DFT results

C₁₀H₉N₃ [P1̄], at 0.5 GPa by PET-OMAD-S+D3(BJ) (machine-learned potential) → V/N 9.0 Å³ per atom; vs experimental value: C10H9N3 (P-1) at ambient pressure: volume = 10.40 Å³/atom (200 K, diffraction)
β-MnB, +0.75% biaxial strain in the (010) plane by PBEsol → V/N 8.2 Å³ per atom; vs experimental value: unstrained MnB (Pnma): volume = 8.58 Å³/atom (diffraction)
C5H3BrN2Te2 [P1], at 4 GPa by PET-MAD-S 1.6+D3(BJ) (machine-learned potential) → V/N 13.5 Å³ per atom
CuAu5Ga2Bi2 [P3m1] by PBEsol → V/N 21.4 Å³ per atom